With r2SCAN, we obtain for CoRhPt4 in Cmme, no. 67 ((2,2) superlattice) a calculated bandgap energy of 0.00 eV.
With HISS+SOC, we obtain for Ta4ReWCr2 in Pmm2 a calculated bandgap energy of 0.00 eV.
Calculations on MgIrRuCoC in Pmm2 (4 + 4 superlattice) with HSE06 yield a calculated bandgap energy of 0.00 eV.
Calculations on LaLuO3 in P2/m (1 + 1 superlattice) with DD-r2SCANH+SOC yield a calculated bandgap energy of 5.78 eV. In the lab, LaLuO3 (perovskite, Pnma) shows an optical gap of 5.6 eV.
Calculations on MoP in P6_3/mmc, no. 194 with HSE06 yield a calculated bandgap energy of 0.00 eV. Experiment gives MoP (P-6m2) a band gap of 0 eV (a metal, no gap).
Calculations on Fe3AlSi2 in P4/mmm, no. 123 with HSE06 yield a calculated bandgap energy of 0.00 eV.
With HSE06, we obtain for Nb2Fe in I4/mmm, no. 139 a calculated bandgap energy of 0.00 eV.
Calculations on tetragonal PbTiO3 in P4mm, no. 99 with DD-PBE0 yield a calculated bandgap energy of 3.11 eV.
With v2-sregTM, we obtain for YGa2 in C2/m, no. 12 a calculated bandgap energy of 0.00 eV. Experiment gives YGa2 (C32, P6/mmm) a band gap of 0 eV (a metal, no gap).
With vdW-DF-cx, we obtain for wurtzite AlN in P6_3mc, no. 186 a calculated bandgap energy of 4.21 eV. In experiments on it, the band gap is 6.2 eV (adamantine, 300 K).
Calculations on a sheet of GeP with r2SCAN+D3(BJ) yield a calculated bandgap energy of 1.58 eV.
With HSE06, we obtain for Zn2HfSnO6 in R3 (1 + 1 superlattice) a calculated bandgap energy of 4.55 eV.